DFT results

Ba₂Au₃Ga (Pmm2) / HSE12 / theoretical band gap 0.00 eV
K₂CdSiSe₄ (I4̄2m) / HSEsol / theoretical band gap 1.78 eV
KNCO (R3m) / PBE0 / theoretical band gap 6.54 eV
BaSeCl (Immm) / r2SCAN+rVV10 / theoretical band gap 1.54 eV
BaB₂PbO₆ (R3̄), +2% biaxial strain in the (10-10) plane / WC / theoretical band gap 1.90 eV
In₄AsPSb₂ (Cm), +3.6% shear strain between [010] and [100] / GGA-PBEsol / theoretical band gap 0.00 eV
skippenite (Bi2Se2Te) (R-3m), -1.5% biaxial strain in the (0001) plane / DFT-LDA / theoretical band gap 0.44 eV; vs experimental value: unstrained Bi2Se2Te (alloy, R-3m): band gap = 0.25 eV (ARPES at 10-80 K)
LaAuTe (P4/nmm) / HISS / theoretical band gap 0.00 eV
Ba₂NiPdO₆ (P3m1) / PBEsol+U / theoretical band gap 1.27 eV
emplectite CuBiS₂, -1.6% uniaxial strain along [001] / sX-LDA / theoretical band gap 1.28 eV; vs experimental value: unstrained CuBiS2 (Pnma): band gap = 1.65 eV
CsLaHgBr₆ (P312), at 1 GPa / rMS-RPBEl / theoretical band gap 2.38 eV
GaAl₆P₇ (R3m) / HSE / theoretical band gap 2.23 eV
Ca₂PdIn (Cmmm) / HISS / theoretical band gap 0.00 eV
cubic perovskite LAO / evGW@r2SCAN / theoretical band gap 5.71 eV; vs experimental value: LaAlO3 (perovskite, R-3c): band gap = 5.6 eV
Ga₃NAs₂ (P3m1), at 6 GPa / WC / theoretical band gap 0.00 eV
AuAg₂Zn (I4̄m2), on the lattice of AuCu2Zn / LAK / theoretical band gap 0.00 eV
SrCu₂O₂ (I4₁/amd), -2% uniaxial strain along [001] / r²SCAN / theoretical band gap 2.15 eV; vs experimental value: unstrained SrCu2O2 (I41/amd): band gap = 3.3 eV (298 K)
TaO2 (P-3m1) / HSE06+D3(BJ) / theoretical band gap 0.00 eV; vs experimental value: TaO2 (P42/mnm): band gap = 0.3 eV (film, spectroscopic ellipsometry)
La₂Ga₂AlAs₅ (I4̄m2), on the lattice of In2Ga2AlAs5 / HSE / theoretical band gap 0.55 eV
MgHg₂ZnO₄ (Cm) / HSE / theoretical band gap 0.64 eV
Al₂BAs₃ (P3m1), +1% uniaxial strain along [0001] / GGA-PBEsol / theoretical band gap 0.39 eV
LiFeF6 (R-3), on the lattice of LiOsF6 / HSE / theoretical band gap 3.75 eV
NaTlBa₂Br₆ (R3) / SOGGA11-X / theoretical band gap 6.39 eV
TaVCrRu (P4mm) / HSE / theoretical band gap 0.00 eV